Computed values

At the strained cells' stresses (r2SCAN+rVV10) level, Zn4SeS3 in Pmn21 shows a longitudinal (P-wave) modulus fed into AMSET of 122 GPa. At the r2SCAN level, LaIrP in #109 shows a net spin moment of 0.00 μB per atom. According to r2SCAN+rVV10, Ca$_{4}$Au$_{3}$Sb in #139 has a heat of formation of -0.88 eV per atom. At the HSE06 level, CdZn$_{2}$Te$_{3}$ in #9 (temperature: 300) shows a HSE06 κ$_{ph}$(300 K) along the crystallographic c axis from the Peierls–Boltzmann equation of 6.50 W/(m K). According to r2SCAN+rVV10, the (0001) WC-type HfS surface has a vacuum work function of 5.09 eV. According to r2SCAN+rVV10, the (111) surface of Y4Zr3O12 in P-1 has a surface energy γ of 1.16 J m-2. According to r2SCAN, orthorhombic PdSi has a net spin moment of 0.00 μB per atom. In the lab, TlInS2 (C2/c) shows a band gap of 2.2 eV (indirect). According to r2SCAN+rVV10, TlInS$_{2}$-III has a calculated energy band gap of 0.56 eV. According to r2SCAN, the (311) PoO$_{2}$ surface in #225 has an ionization potential (IP) of 5.56 eV. At the perturbation theory (r2SCAN) level, ZrSnO$_{3}$ in #148 shows a high-frequency dielectric constant used as input to AMSET of 4.6. According to harmonic phonons in HSE06 (as a correction to r2SCAN's, with PBEsol+U's Born charges), GaCrO3 in R-3 (element: Ga) has a minimum Γ-point optical mode frequency with the HSE06 hybrid functional (imaginary modes negative) of 181 cm⁻¹, an ω$_{max}$(Γ) (HSE06, no LO-TO splitting) of 714 cm⁻¹, a wavenumber of the softest cell-doubling phonon with the HSE06 hybrid functional (negative when imaginary) of 139 cm⁻¹, a largest imaginary phonon frequency (HSE06, given as negative, 0 if none) of 0 cm⁻¹, a HSE06 maximum phonon frequency ω$_{max}$ of 739 cm⁻¹ and an average phonon frequency (HSE06) of 411 cm⁻¹. According to DD-RSH-CAM with spin-orbit coupling, NbSbO$_{5}$ in #15 has an offset of the lowest direct gap above the band gap calculated with DD-RSH-CAM of 0.39 eV. At the optB86b-vdW level, SiTe in #36 shows a volumetric mass density of 4.58 g/cm3 and a decomposition energy (negative if stable) of 42 meV/atom. At the r2SCAN level, KCuZrTe$_{3}$ in #63 shows a volume of 29.8 A^3/atom. According to HSE06, HgCrO$_{4}$ in #63 has a calculated minimum direct band gap of 2.70 eV and a calculated E$_{gap}$ with SO coupling of 2.66 eV. At the r2SCAN level, Ti3SnN in Pm-3m shows a maximum atomic magnetic moment μ$_{max}$ of 0.58 μB, a μ$_{0M}$ of 0.45 T, a spin polarization ratio at the Fermi energy (absolute value) of 30 % and an energy change from FM to the most stable non-FM ordering of 14 meV per magnetic atom. According to r2SCAN, HfSiS in #129 has a shear modulus of 98 GPa and a modulus of elasticity of 239 GPa. According to r2SCAN+rVV10, K$_{2}$MoO$_{4}$ in #12 has a net spin moment of 0.00 μB per atom. According to r2SCAN+U, Fe7O4(PO4)4 in P-1 has a volumetric mass density of 3.93 g/cm3 and a decomposition energy (negative if stable) of 16 meV/atom. According to HSE06, Cu$_{2}$MgSiSeS$_{3}$ in #31 has a calculated minimum direct band gap of 2.76 eV, a calculated E$_{gap}$ with SO coupling of 2.72 eV, a volumetric mass density of 3.73 g/cm3 and a decomposition energy (negative if stable) of 4 meV/atom. As measured, ZnSe (F-43m) has a bulk modulus of 64.9 GPa (polycrystal, ultrasonic pulse-echo overlap). According to r2SCAN+rVV10, wurtzite ZnSe in P63mc has a compression modulus of 68 GPa. At the r2SCAN+rVV10 level, beta-RuP$_{4}$ shows a heat of formation of -0.54 eV per atom. According to r2SCANh, of the electrons alone, at long wavelengths, chalcopyrite CaGeN$_{2}$ has a birefringence of 0.066 and a refractive index n of 2.225. Measurements on Nb2GaC (P63/mmc) find a density of 7.73 g/cm³. According to r2SCAN, Nb$_{2}$GaC MAX phase in #194 has a volumetric mass density of 7.69 g/cm3, a decomposition energy (negative if stable) of -17 meV/atom and a Fermi-level density of states of 0.43 per eV per atom.